Measurements on RbBr (Fm-3m) at ambient pressure find a volume of 40.65 Å³/atom (diffraction). We ran MACE-MPA-0+D3(BJ) (machine-learned potential) on rock-salt RbBr (Fm3̄m) (at 3 GPa) and found that its volume is 34.7 Å³ per atom.

Experiment gives Te (P3221) at ambient pressure a volume of 33.77 Å³/atom (diffraction). When trigonal Te (P3₁21) (at 1.5 GPa) is calculated with r2SCAN+rVV10+SOC, the volume is 32.5 Å³ per atom.

We ran DFT-PBE on CdZn₂SeTe₂ (P3m1) and found that its elastic constant C33 is 81.95 GPa, its elastic constant C44 is 15.88 GPa, its Poisson's ratio (Hill average) is 0.313, its longitudinal speed of sound in a polycrystal is 3.531 km/s, its transverse speed of sound in a polycrystal is 1.842 km/s and its elastic Debye temperature is 197.5 K.

Measurements on SrRuO3 (perovskite, Pnma) find an ordered moment of 1.4 μB (for Ru, neutron diffraction). When tetragonal SrRuO₃ (I4/mcm) is calculated with SCAN, the density of states within about 0.2 eV of the Fermi level is 0.248 states/eV per atom, the spin polarisation near the Fermi level is -98.12 % and the largest spin moment on one atom is 1.390 μB.

When BiGaTa₂Se₈ (P2) is calculated with PBE+D3(BJ), the volume is 24.6 Å³ per atom.

We ran DFT-HSE06 on YSc₂Ga₃N₆ (P3m1) and found that its computed band gap is 1.80 eV.

When Ga₂AlPAs₂ (Imm2) ((001) in-plane biaxial strain of +1%, no out-of-plane cell relaxation) is calculated with DFT-PBE (remark: doubtful), the mean electronic relative permittivity is 11.82 and the long-wavelength refractive index (mean over directions) is 3.438.

We ran DFT-r2SCAN on ZrTa₂C₃ (P3̄m1) and found that its lattice constant a is 3.206 Å, its lattice constant c is 7.871 Å, its density is 11.59 g/cm³, its mean distance to the nearest neighbour is 2.252 Å, its shortest distance from Ta to its first shell of neighbours is 2.234 Å and its longest distance from Ta to its first shell of neighbours is 2.248 Å.

When a two-dimensional structure of SrHfTe₆ is calculated with PET-OMAD-S (machine-learned potential), the formation energy is -0.66 eV per atom.

We ran DFT-PBE on KAs₄O₆I (P6/mmm) and found that its mean electron effective mass is 0.38 electron masses.

We ran rev-vdW-DF2 on B₆N₅As (P6̄2m) and found that its computed smallest direct gap is 0.766 eV.

We ran DFT-PBE on ordered Ta₀.₅Nb₀.₅N (P6̄m2) ((0001) in-plane biaxial strain of +3%, no out-of-plane cell relaxation) and found that its density of states within about 0.2 eV of the Fermi level is 0.225 states/eV per atom, its mean Fermi velocity is 4.482 10⁵ m/s, its energy relative to the unstrained cell is 45.95 meV/atom and its mean in-plane stress, positive in tension is 21.31 GPa.

Experimentally, TiSi (Pnma) has a = 6.55, b = 3.64, c = 4.99 Å (published cell of synthetic TiSi, on the paper's own axes) and a density of 4.32 g/cm³ (X-ray). We ran DFT-r2SCAN on FeB-type TiSi and found that its lattice constant a is 6.509 Å, its lattice constant b is 3.634 Å, its lattice constant c is 4.991 Å, its density is 4.273 g/cm³, its mean distance to the nearest neighbour is 2.477 Å and its shortest distance from Si to its first shell of neighbours is 2.390 Å.

We ran r2SCAN+rVV10 on CdMgSSe (P3m1) and found that its volume is 25.4 Å³ per atom.

When InAl₂PAs₂ (Imm2) ((010) in-plane biaxial strain of +2.4%, no out-of-plane cell relaxation) is calculated with DFT-PBE (remark: without LO-TO splitting), the highest zone-center phonon frequency is 392 cm⁻¹.

We ran PET-MAD-S 1.6 (machine-learned potential) on LiAg₂Ge (Fm3̄m) and found that its formation energy is -0.12 eV per atom.

We ran DFT-PBEsol on GaB₂N₂As (P3m1) (at 5 GPa) and found that its lattice constant a is 3.048 Å, its lattice constant c is 7.521 Å, its density is 5.333 g/cm³, its mean distance to the nearest neighbour is 1.760 Å, its shortest distance from B to its first shell of neighbours is 1.538 Å and its longest distance from B to its first shell of neighbours is 2.034 Å.

When La₂TiFeO₆ (R3̄) ((0001) in-plane biaxial strain of +2%, no out-of-plane cell relaxation) is calculated with SevenNet-l3i5 (machine-learned potential), the energy relative to the unstrained cell is 10.11 meV/atom and the mean in-plane stress, positive in tension is 6.099 GPa.

When ordered GeZr₀.₅Ti₀.₅O₃ (Amm2) is calculated with r2SCAN+rVV10 (remark: doubtful: it includes the strain energy of another functional's geometry), the formation energy is -2.43 eV per atom.

When HfNbN2 (P3m1) is calculated with DFT-PBEsol, the volume is 13.7 Å³ per atom.

When FeOCl (P2/c) (-1.5% [100] uniaxial strain) is calculated with LDA+U, the net magnetic moment is 0.00 μB per atom.

When ordered Hf₀.₅Zr₀.₅O₂ (P2₁/c) is calculated with DFT-r2SCAN, the computed smallest direct gap is 4.182 eV.

We ran PET-OMAD-S (machine-learned potential) on Pb₄SnSe₅ (I4/mmm) ((001)-plane biaxial strain: -1%) and found that its volume is 27.5 Å³ per atom.

When HgCd2SeTe2 (I-4m2) is calculated with DFT-PBE, the bulk modulus is 38 GPa.